DFT results

MgZnO2 [#115], (100) in-plane biaxial strain of -1% by PBEsol -> volume per atom 11.7 A^3/atom
ZrTa3C4 [#47] by r²SCAN -> volume per atom 11.6 A^3/atom
Hf2TiTaN4 [#119] by PBEsol -> volume per atom 10.7 A^3/atom
alpha-cristobalite SiO2 [#92], pressurized to 3 GPa by PET-OMAD-S (machine-learned potential) -> volume per atom 12.5 A^3/atom; vs experiment: SiO2 (P41212) at ambient pressure: volume = 14.35 Å³/atom (diffraction)
half-Heusler TiNiSn [F-43m] by LDA -> volume per atom 16.4 A^3/atom; vs experiment: volume = 17.44 Å³/atom (diffraction)
HfPt2Sn [#225] by LDA -> volume per atom 17.3 A^3/atom
B2 YRh [Pm-3m] by optB88-vdW -> volume per atom 20.0 A^3/atom; vs experiment: volume = 19.77 Å³/atom (diffraction)
LaRhSi3 [#107] by r²SCAN -> volume per atom 18.0 A^3/atom
c-BP, (111) in-plane biaxial strain of -1.5% by PBE+D3(BJ) -> volume per atom 11.4 A^3/atom; vs experiment: unstrained BP (F-43m): volume = 11.68 Å³/atom (diffraction)
ScAu2Al [#225] by PBEsol -> volume per atom 17.2 A^3/atom
YLi2B2C [I4/mmm] by r²SCAN -> volume per atom 12.9 A^3/atom
GaAlP2 [P-4m2], +1.2% biaxial strain in the (110) plane by r²SCAN -> volume per atom 20.6 A^3/atom